We ran GGA-PBEsol on Nb$_5$W [Cmmm] and found that its density of electronic states g(E) within roughly 0.4 eV on either side of the Fermi level is 1.194 states/eV per atom. We ran LAK on Al$_4$AsGaInN$_5$ [Cm] and found that its density of electronic states g(E) within roughly 0.4 eV on either side of the Fermi level is 0.032 states/eV per atom. When Al$_6$NbPt$_4$Ta [I4/mmm] is calculated with rev-vdW-DF2, the density of electronic states g(E) within roughly 0.4 eV on either side of the Fermi level is 0.346 states/eV per atom. We ran LDA on Al$_5$As$_6$In [P$\bar{3}$1m] (-1% uniaxial strain along [1-100]) and found that its density of electronic states g(E) within roughly 0.4 eV on either side of the Fermi level is 0.313 states/eV per atom, its strain energy E$_s$ is 0.355 meV/atom and its uniaxial tensile stress (negative in compression) is -0.709 GPa. When Cr$_4$NbTa [I$\bar{4}$m2] is calculated with r²SCAN, the density of electronic states g(E) within roughly 0.4 eV on either side of the Fermi level is 0.988 states/eV per atom, the ω$_{max}$(Γ) of the simulation cell is 412.9 cm⁻¹ and the alloy formation enthalpy from the Fd$\bar{3}$m parent compounds TaCr$_2$ and NbCr$_2$ is 0.352 meV/atom. We ran LDA on MnSn$_2$ [I4/mcm] and found that its density of electronic states g(E) within roughly 0.4 eV on either side of the Fermi level is 0.797 states/eV per atom, its degree of spin polarisation around E$_F$ is -24.75 % and its maximum site-projected spin moment is 2.582 μ_B. Measurements on it find an ordered moment of 2.33 μB (for Mn). We ran HSE on Cd$_3$In$_4$Mg$_4$Zn [P$\bar{4}$3m] and found that its density of electronic states g(E) within roughly 0.4 eV on either side of the Fermi level is 0.331 states/eV per atom, its ω$_{max}$(Γ) of the simulation cell is 200.3 cm⁻¹ and its alloy formation enthalpy from the F$\bar{4}$3m parent compounds MgZnIn and MgCdIn is -2.644 meV/atom. We ran GGA-PBEsol on A15 GeMo$_3$ and found that its density of electronic states g(E) within roughly 0.4 eV on either side of the Fermi level is 0.480 states/eV per atom. When bcc Ta is calculated with rMS-RPBEl, the density of electronic states g(E) within roughly 0.4 eV on either side of the Fermi level is 1.322 states/eV per atom. We ran HSEsol on Ge$_3$Nb$_2$Si$_5$W$_2$ [P4mm] and found that its density of electronic states g(E) within roughly 0.4 eV on either side of the Fermi level is 0.204 states/eV per atom. We ran r2SCAN-L on AsGa$_6$N$_2$P$_3$ [P3m1] (+1% biaxial strain in the (0001) plane) and found that its density of electronic states g(E) within roughly 0.4 eV on either side of the Fermi level is 0.054 states/eV per atom, its strain energy E$_s$ is 5.373 meV/atom and its average in-plane stress (σ$_{xx}$ + σ$_{yy}$)/2 (tensile > 0) is 2.006 GPa. We ran PBEsol+SOC on AlCo$_2$Cu [Fmmm] and found that its density of electronic states g(E) within roughly 0.4 eV on either side of the Fermi level is 1.290 states/eV per atom, its maximum site-projected spin moment is 1.064 μ_B and its largest orbital moment magnitude on any atom is 0.084 μ_B. We ran HSE on C$_2$VW [P$\bar{6}$] and found that its density of electronic states g(E) within roughly 0.4 eV on either side of the Fermi level is 0.243 states/eV per atom. We ran GGA-PBEsol on AuCuSi$_2$Sr [F222] and found that its density of electronic states g(E) within roughly 0.4 eV on either side of the Fermi level is 0.324 states/eV per atom. When PdPtSc$_2$Zn [Cm] is calculated with GGA-PBEsol, the density of electronic states g(E) within roughly 0.4 eV on either side of the Fermi level is 0.649 states/eV per atom, the ω$_{max}$(Γ) of the simulation cell is 268.8 cm⁻¹ and the alloy formation enthalpy from the Immm parent compounds Sc$_2$Pd$_2$Zn and Sc$_2$Pt$_2$Zn is -7.087 meV/atom. When Al$_2$LaPt$_3$ [P6/mmm] is calculated with PBEsol+SOC (remark: doubtful), the density of electronic states g(E) within roughly 0.4 eV on either side of the Fermi level is 0.447 states/eV per atom. When InMgPt [F$\bar{4}$3m] is calculated with r²SCAN, the density of electronic states g(E) within roughly 0.4 eV on either side of the Fermi level is 0.413 states/eV per atom. When Mo$_2$Pt$_2$Se$_7$Te [P3m1] is calculated with GFN1-xTB (tight binding), the density of electronic states g(E) within roughly 0.4 eV on either side of the Fermi level is 0.743 states/eV per atom. We ran AM05 on Co$_2$Ge$_2$Lu [Fmmm] and found that its density of electronic states g(E) within roughly 0.4 eV on either side of the Fermi level is 0.677 states/eV per atom. We ran HSE on Ag$_3$CuNb$_6$ [Amm2] and found that its density of electronic states g(E) within roughly 0.4 eV on either side of the Fermi level is 0.484 states/eV per atom and its alloy formation enthalpy from the I4/mmm parent compounds Nb$_3$Cu$_2$ and Nb$_3$Ag$_2$ is 12.71 meV/atom. We ran rVV10 on S$_2$Sn$_2$Te [C2/m] and found that its density of electronic states g(E) within roughly 0.4 eV on either side of the Fermi level is 0.462 states/eV per atom, its modulus of rigidity (Hill average) is 13.41 GPa, its polycrystalline Young's modulus (Hill) is 36.03 GPa, its ω$_{max}$(Γ) of the simulation cell is 232.1 cm⁻¹, its Voigt-Reuss-Hill Poisson ratio ν$_{VRH}$ is 0.343 and its longitudinal sound speed in the polycrystalline material is 3.278 km/s. We ran optB88-vdW on AgBiS [Pnma] (on the lattice of AgSbS) and found that its density of electronic states g(E) within roughly 0.4 eV on either side of the Fermi level is 0.095 states/eV per atom. When CN$_5$V$_2$W$_4$ [P3m1] is calculated with SCAN, the density of electronic states g(E) within roughly 0.4 eV on either side of the Fermi level is 0.526 states/eV per atom. When Mg4Rh4PbSi3 [I4mm] is calculated with r²SCAN, the density of electronic states g(E) within roughly 0.4 eV on either side of the Fermi level is 0.403 states/eV per atom. When CaMgO$_2$Rh$_2$ [Fmmm] is calculated with HSE, the density of electronic states g(E) within roughly 0.4 eV on either side of the Fermi level is 0.288 states/eV per atom. When Cu$_2$O$_3$Sr [Pmmn] (-1.5% uniaxial strain along [001], other dimensions held) is calculated with HSE, the density of electronic states g(E) within roughly 0.4 eV on either side of the Fermi level is 0.232 states/eV per atom, the strain energy E$_s$ is 1.067 meV/atom and the uniaxial tensile stress (negative in compression) is -1.704 GPa. When B5N2Sb2As [Cm] is calculated with GGA-PBEsol, the density of electronic states g(E) within roughly 0.4 eV on either side of the Fermi level is 0.086 states/eV per atom and the ω$_{max}$(Γ) of the simulation cell is 905.1 cm⁻¹. We ran HSE on InSb-IV [Cmcm] (+2.4% uniaxial strain along [100], other dimensions held) and found that its density of electronic states g(E) within roughly 0.4 eV on either side of the Fermi level is 0.314 states/eV per atom. We ran GGA-PBEsol on Hf4Si3Ge [Pm] and found that its density of electronic states g(E) within roughly 0.4 eV on either side of the Fermi level is 0.269 states/eV per atom, its modulus of rigidity (Hill average) is 95.07 GPa, its polycrystalline Young's modulus (Hill) is 236.8 GPa, its ω$_{max}$(Γ) of the simulation cell is 408.5 cm⁻¹, its alloy formation enthalpy from the Pnma parent compounds HfGe and HfSi is 4.632 meV/atom and its Voigt-Reuss-Hill Poisson ratio ν$_{VRH}$ is 0.245. We ran HSE on Hf$_2$N$_6$Ti$_3$Zr [C2/m] (+1.6% uniaxial strain along [100], other dimensions held) and found that its density of electronic states g(E) within roughly 0.4 eV on either side of the Fermi level is 0.320 states/eV per atom, its strain energy E$_s$ is 3.975 meV/atom and its uniaxial tensile stress (negative in compression) is 7.349 GPa. When SSe$_3$Zr$_8$ [Imm2] is calculated with HSEsol, the density of electronic states g(E) within roughly 0.4 eV on either side of the Fermi level is 0.408 states/eV per atom and the alloy formation enthalpy from the P63/mmc parent compounds Zr$_2$S and Zr$_2$Se is 6.233 meV/atom. We ran r²SCAN on Fe$_2$Ga$_2$Ge [C2/m] (remark: not the ground state) and found that its density of electronic states g(E) within roughly 0.4 eV on either side of the Fermi level is 0.536 states/eV per atom, its degree of spin polarisation around E$_F$ is -37.31 % and its maximum site-projected spin moment is 2.365 μ_B.